First-principles data

DFT (LDA) run on γ-TaNO finished: theoretical bandgap = 2.13 eV; vs measured: optical gap = 2.15 eV (roughly, at an unstated temperature)
Vashishta (force field) run on 4H-SiC, +1.5% (0001) biaxial strain finished: volume = 10.5 A^3/atom; vs measured: unstrained SiC (R3m): volume = 10.35 Å³/atom (diffraction)
MACE-MPA-0 (machine-learned potential) run on LiMg2Ag (Fm-3m) finished: formation enthalpy = -0.21 eV per atom
RPBE+D3 run on InAlPSb (R3m), +4.5% biaxial strain in the (0001) plane finished: volume = 29.5 A^3/atom
DFT-PBEsol run on α-WP2, uniaxially strained by -2.25% along [100] finished: volume = 14.3 A^3/atom; vs measured: unstrained WP2 (C2/m): volume = 14.60 Å³/atom (diffraction)
rev-vdW-DF2 run on SiI3 (C2/m), on the lattice of SiBr3 finished: min. optical phonon freq. at Γ (imag. as negative) = 32.03 cm-1
DFT (r2SCAN) run on InAgO (Cmme) (remark: doubtful: it relaxed to a cell whose proportions differ from the given one's by over 8%) finished: volume = 19.0 A^3/atom
LAK run on ordered Si0.5Sn0.5 (P6_3mc), at 2 GPa finished: theoretical direct band gap = 0.823 eV
SevenNet-l3i5 (machine-learned potential) run on CoAl (P213), +1% uniaxial strain along [001] finished: ΔE vs. the undeformed cell = 0.703 meV atom⁻¹, σ_uniaxial (tensile > 0) = 1.827 GPa
DFT-PBEsol run on NiTa2O6 (P-1) finished: max. atomic spin moment ms = 1.512 Bohr magnetons; vs measured: NiTa2O6 (P42/mnm): ordered moment = 1.93 μB (for Ni, at 2 K, by neutron diffraction, on a powder)
DFT-PBEsol run on monoclinic NaN3, at 3 GPa finished: longest center-to-vertex distance in the Na coordination polyhedron = 2.439 Å, ΔV/V0 = -12.69 %
EAM (force field) run on B11 TiCu, +2.25% (001) biaxial strain finished: volume = 15.0 A^3/atom; vs measured: unstrained TiCu (P4/nmm): volume = 14.22 Å³/atom (diffraction)
rev-vdW-DF2 run on ordered Ge0.4Si0.6C (R3m) finished: volume = 12.0 A^3/atom
rSCAN run on Ta2HfC3 (I4/mmm) (remark: doubtful: it includes the strain energy of another functional's geometry) finished: formation enthalpy = -0.91 eV per atom
MACE-MPA-0 (machine-learned potential) run on KTiPI (R3m) (remark: without LO-TO splitting) finished: highest phonon wavenumber at q = 0 (without LO–TO splitting) = 285 cm-1
DFT-PBE run on Al2O3 (R-3) finished: theoretical bandgap = 5.65 eV; vs measured: Al2O3 (R-3c): band gap = 9.0 eV